formula; symmetry; method; volume at 300 K with vibrations by r2SCAN [Å³ per atom]; experiment
Ag3 F6 Zn1; P21/c; r2SCAN, at 300 K with vibrations; 13.76; -
A15 V3Co; -; r2SCAN, at 300 K with vibrations; 12.38; -
InNbO4; P2/c; r2SCAN, at 300 K with vibrations; 12.19; volume = 11.96 Å³/atom (diffraction)
BT4; Pmmn; r2SCAN, at 300 K with vibrations; 12.60; -
Cu1 Ga1 S4 Zn2; I-42m; r2SCAN, at 300 K with vibrations; 19.26; volume = 19.03 Å³/atom (299 K, diffraction)
K2NiF4-type distrontium titanate; -; r2SCAN, at 300 K with vibrations; 13.78; volume = 13.58 Å³/atom (diffraction)
AuCu3-type LaPd3; -; r2SCAN, at 300 K with vibrations; 18.80; volume = 18.85 Å³/atom (diffraction)
N2 Sc1 Ta1; P63/mmc; r2SCAN, at 300 K with vibrations; 10.81; -
Cd1 N1 Y2; Cmcm; r2SCAN, at 300 K with vibrations; 20.43; -
Bi3 Tb4; I-43d; r2SCAN+rVV10, at 300 K with vibrations; 29.56; -
N5 Sc1 Ti4; Immm; r2SCAN, at 300 K with vibrations; 9.91; -
Ca2 Ni3 O8; C2/m; r2SCAN, at 300 K with vibrations; 11.16; -
L21 Cu2MnAl; -; r2SCAN, at 300 K with vibrations; 13.07; volume = 13.17 Å³/atom (diffraction)
ordered Hf0.25Zr0.75N; P-3m1; r2SCAN, at 300 K with vibrations; 12.09; -
Fe5 Pd7; C2/m; r2SCAN, at 300 K with vibrations; 14.16; -